Calculated properties

At the r2SCAN level, the Ti-Tc compound Ti3Tc (Fm-3m, No. 225) shows a density of 6.28 g/cm³, a cohesive energy of 5.32 eV/atom and a states at Fermi level of 1.07 per eV per atom.
According to PBE, Pt5P2 (platinum phosphide) (C2/c, No. 15) has a bulk modulus of 114 GPa.
According to r2SCANh, Li7N2Cl (Cmmm) has a formation energy of -0.70 eV/atom.
At the HSE06 level, Na6MgF8 (sodium magnesium fluoride) (Fm-3m, No. 225) shows a theoretical least direct gap of 8.74 eV.
At the r2SCAN level, TiO2 (C2/m) shows a volume of 12.9 Å³/atom. Experiment gives TiO2 (P42/mnm) a volume of 10.39 Å³/atom (300 K, diffraction).
According to r2SCAN+rVV10, RbHgF3 (rubidium mercury fluoride) (C2/m, No. 12) has a theoretical least direct gap of 2.47 eV.
At the r2SCAN level, KNbSe3 (potassium niobium selenide) (Pna2_1, No. 33) shows a density of 4.32 g/cm³, an energy above competing phases of 22 meV/atom and a cohesive energy of 4.07 eV/atom.
At the r2SCAN level, Li4HgAs2 (Pmma) shows a volume of 17.4 Å³/atom.
At the HSE06 level, YWN3 (yttrium tungsten nitride) (Ama2, No. 40) shows a theoretical least direct gap of 2.71 eV.
According to r2SCAN, Li6Mn5O8 (lithium manganese oxide) (C2, No. 5) has a largest atomic moment of 3.79 μB, a magnetisation of 0.00 T and a lead of parallel spins over the best other order of -231 meV per magnetic atom.
At the r2SCAN level, tetragonal FeO4V2 shows a net magnetic moment of 0.00 μB/atom. In experiments on FeO4V2 (spinel, Fd-3m), the saturation moment per atom is 0.151 μB (4 K).
According to r2SCAN, the Ta-Co-Pt-Sn compound Ta3Co2PtSn3 (Imm2, No. 44) has a volume of 18.3 Å³/atom.
According to PBE, the Mo-Cr compound MoCr (Pm-3m, No. 221) has a formation energy of 0.06 eV/atom.
At the r2SCAN level, the Hf-Ag compound Hf4Ag3 (I4/mmm, No. 139) shows a theoretical band gap of 0.00 eV.
At the PBE level, FeRu (P63/mmc) shows a density of 10.21 g/cm³, an energy above competing phases of 114 meV/atom, a cohesive energy of 5.72 eV/atom and a states at Fermi level of 1.20 per eV per atom.
At the r2SCAN level, Cl3GeTl (R3m, No. 160) shows a net magnetic moment of 0.00 μB/atom.
At the r2SCAN+rVV10 level, BiGaO3 (Cm) shows a formation energy of -1.73 eV/atom.
At the PBE level, the Nb-Au compound Nb3Au2 (I4/mmm, No. 139) shows a theoretical band gap of 0.00 eV.
At the r2SCAN level, Li2O3Si (C2/m, No. 12) shows a density of 3.33 g/cm³ and a cohesive energy of 5.38 eV/atom. Measurements on Li2O3Si (Cmc21) find a density of 2.52 g/cm³ (298 K).
According to r2SCAN, CsAg2F7 (cesium silver fluoride) (C2/c, No. 15) has a density of 4.51 g/cm³, an energy above competing phases of -5 meV/atom and a cohesive energy of 2.89 eV/atom.
At the r2SCAN level, Sc4AsP2 (I-42d) shows a density of 4.10 g/cm³, an energy above competing phases of 54 meV/atom, a cohesive energy of 5.10 eV/atom and a states at Fermi level of 0.90 per eV per atom.
According to r2SCANh, CsBi2O3I (R3m) has a theoretical band gap of 3.61 eV.
At the PBE level, Ta2Ni (Fddd) shows a formation energy of -0.23 eV/atom.
According to r2SCAN+U, VO (R3m) has a volume of 10.2 Å³/atom. In the lab, VO (Fm-3m) shows a volume of 8.74 Å³/atom (diffraction).
According to r2SCAN+rVV10, BaI2 (barium iodide) (P-3m1, No. 164) has a density of 4.23 g/cm³ and a cohesive energy of 3.70 eV/atom. Measurements on BaI2 (C23, Pnma) find a density of 5.15 g/cm³. Measurements on BaI2 (Pnma) find a cohesive energy of 3.426 eV per atom.
According to a fit to the RPA's screening (on r2SCAN's bands), AsCa3Cl3 (Pm-3m, No. 221) has an inverse range of the screening of 1.21 Å⁻¹.
According to r2SCAN+U, F4Fe5O4 (R3m, No. 160) has a theoretical least direct gap of 1.48 eV.
According to r2SCAN, on the structure from HSEsol, of the electrons alone, at long wavelengths, Ag4ZrS4 (I-42m) has a refractive index in r2SCAN of 2.525 and a birefringence in r2SCAN of 0.079.
At the PBE level, ordered CrCo2Ge0.5Si0.5 (P4/mmm, No. 123) shows a formation energy of -0.21 eV/atom.
At the r2SCAN+rVV10 level, RbF (rubidium fluoride) (Amm2, No. 38) shows a formation energy of -2.88 eV/atom. In experiments on RbF (Fm-3m), the formation enthalpy is -549.3 kJ/mol (298 K).
According to the Bethe-Salpeter equation (on r2SCAN's bands), LuBiWO6 (lutetium bismuth tungsten oxide) (Cc, No. 9) has a binding energy of the lowest singlet exciton by the Bethe-Salpeter equation of 0.694 eV, a separation of the lowest singlet from the first that isn't dark of 0.000 meV and a height of the lowest singlet exciton above the lowest triplet of 90.1 meV.
According to r2SCAN+rVV10, SnBr2 (tin bromide) (I4_1/amd, No. 141) has a share of Sn s in the valence edge of 35 %.